Simulation summary

Compound, Symmetry, Case, Method, Result, observed
CdCaOS, P6₃mc, under uniaxial strain of +0.5% in the [0001] direction, HSE06, computed band gap 2.81 eV, -
WTa₄SSe₉, R3m, -, r²SCAN+rVV10, density 8.459 g/cm³; mean distance to the nearest neighbour 2.564 Å; lattice constant a 3.411 Å; lattice constant c 96.47 Å; mean distance from the W site to its 6 nearest neighbours 2.553 Å, -
3R-MoSe₂, R3m, under uniaxial strain of -1% in the [0001] direction, LDA, electron effective mass 0.56 electron masses, "MoSe2 (1H monolayer, P63/mmc): electron mass = 0.8 m_e (monolayer, temperature dependence of Shubnikov-de Haas oscillation amplitude)"
Mn₃Sn₃Se₂Te₄, P3m1, -, PBEsol, volume 32.9 Å³ per atom, -